DFT results

CdHg2Zn3Se6 in Cm, monoclinic
functional: DFT (PBE)
cell parameter a: 7.310 Å
b: 12.66 Å
c-axis length: 7.368 Å
crystal density: 6.108 g/cm³
average nearest-neighbor distance: 2.537 Å
interaxial angle β in the conventional cell: 109.3 deg

ordered Zr0.25Ti0.75O2 in Pm, monoclinic, substitutional niobium on the titanium site (site 3 of 3), 1 in 6
functional: r2SCAN meta-GGA
cell parameter a: 6.158 Å
b: 3.878 Å
mean dopant–neighbour distance over the 5 closest atoms: 1.937 Å
ΔV_atom/V_atom: 3.313 %

MgSiN2 in R-3m, In substituting for Mg, 1 in 7
functional: DFT (PBE)
cell parameter a: 2.885 Å
c-axis length: 15.03 Å
mean dopant–neighbour distance over the 6 closest atoms: 2.295 Å
ΔV_atom/V_atom: 4.920 %

WAl12 in Im-3
functional: DFT (PBEsol)
cell parameter a: 7.540 Å
crystal density: 3.933 g/cm³
average nearest-neighbor distance: 2.717 Å
closest atom–atom distance: 2.717 Å
measured: a = 7.58 Å (powder diffraction), density 3.88 g/cm³ (cubic)

lead selenide, atomically thin sheet
functional: DFT (PBEsol)
cell parameter a: 4.326 Å
b: 4.326 Å
average nearest-neighbor distance: 2.796 Å
thickness excluding van der Waals radii: 2.853 Å
mean Pb–neighbor distance (5 nearest neighbors): 3.007 Å

InGaAsSb in P3m1, trigonal, substitutional tin on the antimony site, 11.1% Sn
functional: DFT (PBE)
cell parameter a: 4.350 Å
c-axis length: 7.311 Å
mean dopant–neighbour distance over the 4 closest atoms: 2.735 Å
ΔV_atom/V_atom: -0.327 %

TaNb3As2Sb2 in Pmm2, orthorhombic
functional: r2SCAN meta-GGA
cell parameter a: 3.570 Å
b: 3.575 Å
c-axis length: 12.18 Å

rock-salt magnesium sulfide
functional: DFT (PBEsol)
cell parameter a: 5.178 Å
measured: a = 5.19 Å (cF8)

rutile-type iridium oxide, substitutional nitrogen on the oxygen site, 1 in 16
functional: DFT (PBE)
cell parameter a: 4.540 Å
c-axis length: 3.179 Å
mean dopant–neighbour distance over the 3 closest atoms: 1.931 Å
ΔV_atom/V_atom: -0.004 %

Ga2Al2P3As in Amm2, Cd substituting for Al (next to 4 P), 25% Cd
functional: DFT (PBE)
cell parameter a: 3.966 Å
b: 7.936 Å
c-axis length: 11.23 Å
mean dopant–neighbour distance over the 4 closest atoms: 2.521 Å
ΔV_atom/V_atom: 2.690 %

ordered Ge2.5Si0.5N4 in R-3m, rhombohedral, substitutional bismuth on the germanium site (4-fold site), 1 in 10
functional: r2SCAN meta-GGA
cell parameter a: 5.864 Å
c-axis length: 14.36 Å
mean dopant–neighbour distance over the 4 closest atoms: 2.120 Å
ΔV_atom/V_atom: 5.613 %

YSc5N6 in P2/m, monoclinic, substitutional indium on the scandium site (site 1 of 3), 1 in 10
functional: DFT (PBEsol)
cell parameter a: 5.587 Å
b: 3.225 Å
c-axis length: 7.888 Å
mean dopant–neighbour distance over the 6 closest atoms: 2.312 Å
ΔV_atom/V_atom: 1.146 %

TiMoCo6 in P-6m2, hexagonal
functional: r2SCAN meta-GGA
cell parameter a: 5.036 Å
c-axis length: 4.056 Å

A-type scandium oxide
functional: r2SCAN meta-GGA
cell parameter a: 3.376 Å
c-axis length: 5.613 Å
crystal density: 4.133 g/cm³
average nearest-neighbor distance: 2.107 Å
closest atom–atom distance: 2.034 Å
measured: Sc2O3 (cubic, Ia-3): density 3.864 g/cm³ (298 K)

ScInAl2N4 in R-3m, rhombohedral
functional: DFT (PBE)
cell parameter a: 3.080 Å
c-axis length: 30.27 Å
crystal density: 5.407 g/cm³
average nearest-neighbor distance: 2.141 Å
closest atom–atom distance: 2.096 Å

Al2PAs in P3m1, Zn substituting for Al (next to 3 As and 1 P), 1 in 18
functional: DFT (PBE)
cell parameter a: 3.953 Å
c-axis length: 6.555 Å
mean dopant–neighbour distance over the 4 closest atoms: 2.440 Å
ΔV_atom/V_atom: -0.174 %

Hf3WAl2C2 in P3m1, trigonal, substitutional boron on the carbon site (next to 3 Hf and 3 W), 1 in 8
functional: DFT (PBEsol)
cell parameter a: 3.177 Å
c-axis length: 14.08 Å
mean dopant–neighbour distance over the 6 closest atoms: 2.223 Å
ΔV_atom/V_atom: 0.549 %

famatinite Cu3SbS4 in I-42m, Pt substituting for Cu (site 1 of 2), 1 in 12
functional: r2SCAN meta-GGA
cell parameter a: 5.369 Å
c-axis length: 10.86 Å
mean dopant–neighbour distance over the 4 closest atoms: 2.330 Å
ΔV_atom/V_atom: 1.094 %

ordered In0.5Al0.5N in Pna21, orthorhombic
functional: r2SCAN meta-GGA
cell parameter a: 5.715 Å
b: 6.647 Å
c-axis length: 5.362 Å

CuZn2InSe4 in I-42m
functional: DFT (PBE)
cell parameter a: 5.811 Å
c-axis length: 11.63 Å

Co3NiGe2 in Pm, monoclinic
functional: r2SCAN meta-GGA
cell parameter a: 4.987 Å
b: 3.818 Å
c-axis length: 7.185 Å
crystal density: 9.243 g/cm³
average nearest-neighbor distance: 2.365 Å
interaxial angle β in the conventional cell: 90.99 deg

VNbO5 in Pm, monoclinic
functional: DFT (PBEsol)
cell parameter a: 3.773 Å
b: 3.610 Å
c-axis length: 6.420 Å
crystal density: 4.342 g/cm³
average nearest-neighbor distance: 1.805 Å
mean V–neighbor distance (6 nearest neighbors): 1.901 Å

In2GeSiO7 in Cm, monoclinic
functional: DFT (PBEsol)
remark: doubtful
cell parameter a: 6.600 Å

PtPdSi in I-4m2, tetragonal, substitutional aluminum on the silicon site, 1 in 8
functional: DFT (PBEsol)
cell parameter a: 4.013 Å
c-axis length: 5.670 Å
mean dopant–neighbour distance over the 8 closest atoms: 2.496 Å
ΔV_atom/V_atom: 0.380 %

ZnSiN2 in P3m1
functional: DFT (PBE)
cell parameter a: 3.070 Å
c-axis length: 5.266 Å
crystal density: 4.692 g/cm³
average nearest-neighbor distance: 1.791 Å
closest atom–atom distance: 1.658 Å

YGe2SbTe5 in P3m1, trigonal, substitutional lead on the antimony site, 1 in 4
functional: rev-vdW-DF2
cell parameter a: 4.267 Å
c-axis length: 17.38 Å
mean dopant–neighbour distance over the 6 closest atoms: 3.211 Å
ΔV_atom/V_atom: 0.539 %

Hf5Zr in P-6m2, hexagonal
functional: DFT (PBEsol)
cell parameter a: 3.162 Å
c-axis length: 15.07 Å
crystal density: 12.52 g/cm³
average nearest-neighbor distance: 3.096 Å
closest atom–atom distance: 3.087 Å

Au3CuSn4 in C2/m, monoclinic
functional: DFT (PBEsol)
cell parameter a: 13.05 Å
b: 4.311 Å
c-axis length: 7.397 Å
crystal density: 10.93 g/cm³
average nearest-neighbor distance: 2.711 Å
interaxial angle β in the conventional cell: 124.4 deg

CsBiF6 in R-3
functional: r2SCAN meta-GGA
cell parameter a: 7.928 Å
c-axis length: 8.127 Å
crystal density: 5.134 g/cm³
average nearest-neighbor distance: 2.149 Å
mean Bi–neighbor distance (6 nearest neighbors): 2.016 Å
measured: a = 7.93, c = 8.274 Å (diffraction)

AgInPCl in Cm, monoclinic, substitutional magnesium on the indium site, under +4.5% of biaxial strain in the (10-10) plane (on the ordered crystal's own axes), 11.1% Mg
functional: DFT (PBE)
cell parameter a: 7.004 Å
b: 4.401 Å
c-axis length: 7.404 Å
mean dopant–neighbour distance over the 4 closest atoms: 2.532 Å
ΔV_atom/V_atom: -2.156 %

B2 LuIr in Pm-3m, cubic, substitutional scandium on the lutetium site, 25% Sc
functional: r2SCAN meta-GGA
cell parameter a: 3.313 Å
mean dopant–neighbour distance over the 8 closest atoms: 2.869 Å
ΔV_atom/V_atom: -2.589 %

Zr2N in P42/mnm, tetragonal
functional: DFT (PBEsol)
cell parameter a: 5.369 Å
c-axis length: 3.273 Å
crystal density: 6.915 g/cm³
average nearest-neighbor distance: 2.249 Å
closest atom–atom distance: 2.249 Å